According to MACE-MPA-0 (machine-learned potential), B3 magnesium selenide (+2.4% biaxial strain in the (111) plane) has a strain energy per atom of 8.715 meV/atom and a ⟨σ∥⟩ (tension positive) of 2.086 GPa.

At the PBEsol level, AlBN2 (Pmc2_1) (-3.6% biaxial strain in the (100) plane) shows a lowest zone-center optical phonon frequency (negative if imaginary) of 255.9 1/cm, a κl,avg (300 K) of 63.41 W/mK and an isotropic average of the lattice thermal conductivity tensor at 300 K in the absence of isotopic disorder of 64.16 W/mK.

At the r2SCAN level, 9R-BaRuO3 (R-3m) (-3.6% uniaxial strain along [11-20]) shows a lowest zone-center optical phonon frequency (negative if imaginary) of 69.63 1/cm.

According to TM, CuTaN2 (copper tantalum nitride) (I4_1/amd) has a volume of 11 Å³/atom. Experimentally, CuTaN2 (R-3m) has a volume of 12.38 Å³/atom (293 K, diffraction).

At the LDA level, Sc4Zr2In2ON (I4/mmm) shows a volume of 17 Å³/atom.

At the r2SCAN level, Ni5Pb (Cmmm) (on the lattice of Ni5Ge) shows a D(E) averaged from about 0.2 eV below to about 0.2 eV above EF of 1.198 states/eV per atom.

At the HSE06 level, Ta4Cr3 (P6/mmm) (+1.2% uniaxial strain along [0001]) shows a computed bandgap of 0.0 eV.

According to MACE-MPA-0 (machine-learned potential), ZrTa2GaC2 (P6_3mc) has a polycrystalline shear modulus in the Voigt-Reuss-Hill approximation of 113.3 GPa, a VRH Young's modulus of 285.2 GPa, a second-order elastic constant C11 of 361.3 GPa, a second-order elastic constant C12 of 121.4 GPa, a second-order elastic constant C13 of 133.9 GPa and a second-order elastic constant C33 of 278.6 GPa.